LaTaO₂Se₂ (space group No. 166) by PBE (remark: doubtful: it includes the strain energy of another functional's geometry) -> ΔEf -1.61 eV atom⁻¹
scandium aluminum oxide (ScAlO₃) (space group No. 161), +1% (0001) biaxial strain by MACE-MPA-0 (machine-learned potential) -> atomic volume 10.1 Å³/atom; vs lab value: unstrained ScAlO3 (Pnma): volume = 9.30 Å³/atom (293 K, diffraction)
Pt₃Ag intermetallic (space group No. 65) by PBE -> near-Fermi-level density of states (DOS, window half-width ≈ 0.2 eV) 0.870 states/eV per atom
Si₃CGe₂ (space group No. 44), ε_[010] = +1%, uniaxial by PBE -> atomic volume 17.5 Å³/atom
Al₂NP (space group No. 156), ε_[11̄00] = +2.4%, uniaxial by PET-OMAD-S (machine-learned potential) -> atomic volume 15.1 Å³/atom
Mo₃Fe₃Sn₂ intermetallic (space group No. 166) by MACE-MPA-0 (machine-learned potential) -> ΔEf 0.20 eV atom⁻¹
Na₂Sb₂O₃Se (space group No. 44) by PBE+D3(BJ) (remark: doubtful: the cell isn't fully relaxed) -> atomic volume 19.2 Å³/atom
MoTe₄Br, atomically thin sheet, uniaxial strain of -1% in the sheet plane, transverse to the shortest primitive vector by PBEsol -> strain-induced change in total energy 0.172 meV/atom, 2D uniaxial stress σ (positive in tension) -0.121 N/m
scandium tantalum niobium oxide (Sc₂TaNbO₈) (space group No. 3), +2.4% strain along [100], no Poisson relaxation by LDA (remark: doubtful) -> hole eff. mass (directional harmonic avg.) 2.646 mₑ
Ti5NbC3N3 (space group Cm), -2.4% uniaxial strain along [100] by MS2 -> near-Fermi-level density of states (DOS, window half-width ≈ 0.4 eV) 0.321 states/eV per atom
europium silver oxide (EuAg₂O₂) (space group No. 141) by PBE+U -> atomic volume 17.3 Å³/atom
Pb₃SSeTe (space group No. 156) by PBEsol -> me* 0.12 mₑ
hafnium zirconium titanium silicide (HfZr₅Ti₄Si₆) (space group No. 38) by PBE -> ΔEf -0.86 eV atom⁻¹
cesium lanthanum chloride (CsLaCl₄) (space group No. 166), pressure: 4.5 GPa by rSCAN -> atomic volume 29.5 Å³/atom
MnFePtNi₉ intermetallic (space group No. 99), under biaxial strain of +2% in the (110) plane, other dimensions fixed by SevenNet-0 (machine-learned potential) -> strain-induced change in total energy 12.06 meV/atom, mean in-plane stress (negative in compression) 8.058 GPa
PbSn intermetallic (space group No. 13) by rSCAN (remark: doubtful: it includes the strain energy of another functional's geometry) -> ΔEf 0.12 eV atom⁻¹
ZrSnTe4, sheet, +3.2% biaxial strain in its plane by PBE (remark: doubtful) -> near-Fermi-level density of states (DOS, window half-width ≈ 0.2 eV) 0.343 states/eV per atom
L10 FePt, +0.8% (001) biaxial strain by PBE -> net magnetization 1.66 μB/atom; vs lab value: unstrained FePt (P4/mmm): net moment = 1.7 μB/atom
MgNb2O6 (space group P-421m) by MACE-MPA-0 (machine-learned potential) -> lowest zone-centre optic mode frequency (negative when imaginary) -89.72 cm^-1
Se (space group No. 152), ε_[0001] = +2%, uniaxial by optB88-vdW -> strain-induced change in total energy 1.928 meV/atom, uniaxial stress (+ tensile, − compressive) 1.142 GPa
indium gallium aluminum nitride (InGa₃AlN₅) (space group No. 8) by HSE06@PBE -> theoretical bandgap energy 2.39 eV
lanthanum yttrium aluminum oxide (LaYAl₂O₆) (space group No. 155) by optB86b-vdW (remark: doubtful) -> hole eff. mass (directional harmonic avg.) 1.020 mₑ
CaSrFeBiO₆ (space group No. 216), pressure: 4 GPa by optB86b-vdW -> net magnetization 0.29 μB/atom
NaBiF4 (space group R-3m) by PBE+D3 -> ΔEf -2.66 eV atom⁻¹
cubic perovskite KMnF₃, -2% (001) biaxial strain by PET-OMat-S (machine-learned potential) -> strain-induced change in total energy 5.127 meV/atom, mean in-plane stress (negative in compression) -2.764 GPa
beta-GaSe (space group P63/mmc) by PBE+D3(BJ) -> theoretical bandgap energy 0.84 eV; vs lab value: band gap = 2.0 eV
zirconium molybdenum nitride (ZrMoN₂) (space group No. 123), cell parameters taken from ZrHfN₂ by MACE-MPA-0 (machine-learned potential) -> G_VRH 82.61 GPa, isotropic Young's modulus in the Voigt–Reuss–Hill (VRH) scheme 217.6 GPa, elastic stiffness coefficient c11 293.5 GPa, elastic stiffness coefficient c12 187.9 GPa, elastic stiffness coefficient c13 103.5 GPa, elastic stiffness coefficient c33 410.1 GPa
SnGe₂SiO₈ (space group No. 6), ε_[010] = -3%, uniaxial by rSCAN -> hole eff. mass (directional harmonic avg.) 1.396 mₑ
lithium yttrium chromium oxide (LiYCr₃O₈) (space group No. 156) by PBE+U -> atomic volume 11.3 Å³/atom
Ni₄GeSi₃ (space group No. 6) by r2SCAN (remark: doubtful: it includes the strain energy of another functional's geometry) -> ΔEf -0.41 eV atom⁻¹
indium gallium aluminum arsenide (In₃Ga₃Al₂As₈) (space group No. 156), +2.4% (0001) biaxial strain by GFN1-xTB (tight binding) -> atomic volume 24.9 Å³/atom
Pb2SnTiO6 (space group P4mm) by PBE -> atomic volume 14.7 Å³/atom